| compound | symmetry | case | theory | remark | result | experimental value |
|---|---|---|---|---|---|---|
| Ti2CN | R-3m | - | WC | - | density of states within about 0.4 eV of the Fermi energy 0.310 states/eV per atom | - |
| rhombohedral CdZnTe2 | No. 160 | neutral Cd vacancy, 28-atom cell, from the pure elements | PBEsol+D3(BJ) | doubtful: it includes the strain energy of another functional's geometry | formation enthalpy 2.8 eV | - |
| InGaAlSb2As | Pm | - | PET-OMat-S+D3(BJ) (machine-learned potential) | - | bulk modulus B0 52 GPa | - |
| CsCdBr3 | P63/mmc | - | GGA-PBE | - | atomic volume 37 Å3/atom | CsCdBr3 (P63mc): volume 34.87 Å³/atom (293 K, diffraction) |
| orthorhombic InAl3AsPSb2 | No. 25 | - | GW (G0W0 from PBE) | - | calculated electronic band gap 1.0 eV | - |
| tetragonal W4Re3 | No. 107 | Ta dopant on a W site (site 2 of 4), 12.5% Ta | vdW-DF-cx | - | density of states within about 0.4 eV of the Fermi energy 0.752 states/eV per atom | - |
| tetragonal NbAs2 (niobium diarsenide) | No. 139 | (110)-oriented surface, 12.0 Å film | GGA-PBEsol | - | surface energy σ 1.0 J m-2 | - |
| Cd2PCl | - | (11-20)-cut slab, about 9 Å thick (on the ordered crystal's own axes) | HSE06@PBE | - | CBM depth below vacuum 4.1 eV | - |
| ScTaGaAl | - | (110)-cut slab, about 7 Å thick (on the ordered crystal's own axes) | DFT-LDA | - | density of states within about 0.2 eV of the Fermi energy 0.968 states/eV per atom | - |
| monoclinic Pb2SSe | No. 10 | - | PBE0@PBE | - | calculated minimum direct band gap 1.150 eV | PbS0.5Se0.5 (alloy, Fm-3m): band gap 0.33 eV (300 K) |
| tetragonal InAlN2 | No. 122 | neutral Al self-interstitial, 32-atom cell | GGA-PBEsol | - | max. displacement of host atoms 0.459 angstrom | - |
| orthorhombic Ge2N2O | No. 36 | (010)-oriented surface, 11.7 Å film | GGA-PBEsol | - | VBM depth below vacuum 6.7 eV | - |
| hexagonal WMoN2 | No. 194 | - | PET-OMAD-S (machine-learned potential) | - | stiffness matrix element C44 239.4 GPa; VRH Poisson's ratio 0.257 | - |
| monoclinic HfTa2Mo3C6 | No. 6 | - | GGA-PBE | - | atomic volume 11 Å3/atom | - |
| Ga4AlPAs4 | Imm2 | - | MACE-MPA-0 (machine-learned potential) | - | arithmetic mean of the Voigt and Reuss shear moduli 37.11 GPa; VRH Young's modulus 95.11 GPa; VRH Poisson's ratio 0.282; hardness (Vickers, empirical estimate) 5.603 GPa; longitudinal sound speed in the polycrystalline material 5.153 km/s; polycrystalline transverse sound velocity 2.841 km/s | - |
| tetragonal TiCrN2 | No. 123 | (110)-oriented surface, 8.3 Å film | GGA-PBEsol | - | magnetic moment per atom 0.7 μ_B/atom | - |
| monoclinic LiNbO3 (lithium niobate) | No. 15 | (001)-oriented surface, 4.9 Å film | WC | - | VBM depth below vacuum 6.2 eV | - |
| antifluorite lithium sulfide | No. 225 | (110)-oriented surface, 4.0 Å film | GGA-PBE | - | VBM depth below vacuum 5.2 eV | - |
| trigonal CdHgZnS3 | No. 156 | neutral Zn vacancy, 24-atom cell | PBE+D3 | doubtful: the moment doesn't fit the electron count, so bands are partly filled on this k-mesh | total spin magnetic moment of the cell 0.588 Bohr magnetons; largest on-site spin moment 0.108 Bohr magnetons | - |
| orthorhombic TiNb2TaSi4 | No. 25 | neutral Ti vacancy, 32-atom cell | GGA-PBEsol | - | density of states within about 0.4 eV of the Fermi energy 0.485 states/eV per atom | - |
| rhombohedral ScInO3 | No. 148 | (0001)-oriented surface, 9.6 Å film | DFT-LDA | - | calculated electronic band gap 3.0 eV | - |
| zinc-blende cadmium selenide | - | (110)-oriented surface, 8.8 Å film | HSE06@PBE | - | calculated electronic band gap 2.1 eV | bulk CdSe (zincblende, F-43m): band gap 1.7 eV (300 K) |
| orthorhombic Pd4ZnAl | No. 31 | (100)-oriented surface, 8.1 Å film | GGA-PBEsol | - | density of states within about 0.2 eV of the Fermi energy 0.386 states/eV per atom | - |
| ScGeBiTe4 | - | neutral Ge on the Te site (next to 3 Bi and 3 Ge) in a sheet, 28-atom cell | LAK | - | calculated largest eigenvalue gap in the neighborhood of the Fermi level 0.878 eV; calculated energy gap between occupied and unoccupied states 0.000 eV | - |
| monoclinic hafnium oxide | - | (010)-oriented surface, 5.2 Å film | AM05 | - | VBM depth below vacuum 3.7 eV | - |
| W2Se3S | Cm | - | GLLB-SC | - | calculated minimum direct band gap 1.698 eV | - |
| alpha-quartz germanium dioxide | No. 152 | (0001)-oriented surface, 7.6 Å film | PBE+D3(BJ) | - | CBM depth below vacuum 5.2 eV | - |
| trigonal BaSr2ZrTi2O9 | No. 164 | - | GGA-PBEsol | - | D_calc 5.580 g/cm3; average distance from each atom to its closest neighbor 2.133 angstrom; cell parameter a 5.652 angstrom; c-axis length 6.922 angstrom; average bond length from Ba to its 12 closest atoms 2.831 angstrom; average bond length from Sr to its 12 closest atoms 2.824 angstrom | - |
| hexagonal MoN (molybdenum mononitride) | No. 194 | Sn dopant on a Mo site (site 2 of 2), 1 in 16 | GGA-PBE | - | density of states within about 0.4 eV of the Fermi energy 0.424 states/eV per atom | - |
| galaxite (manganese aluminate) | - | neutral Mn vacancy, 56-atom cell | GGA-PBE | doubtful: the moment doesn't fit the electron count, so bands are partly filled on this k-mesh | total spin magnetic moment of the cell 5.207 Bohr magnetons; largest on-site spin moment 3.744 Bohr magnetons | - |
| B2 ruthenium monosilicide | - | (110)-oriented surface, 12.5 Å film | GGA-PBE | - | average distance from each atom to its closest neighbor 2.490 angstrom; slab thickness d between the centres of the outermost atoms 10.45 angstrom; shortest nearest-neighbor distance 2.434 angstrom | - |
| Bi2Te3 (bismuth telluride) | - | atomically thin sheet | GGA-PBEsol | - | CBM depth below vacuum 4.4 eV | - |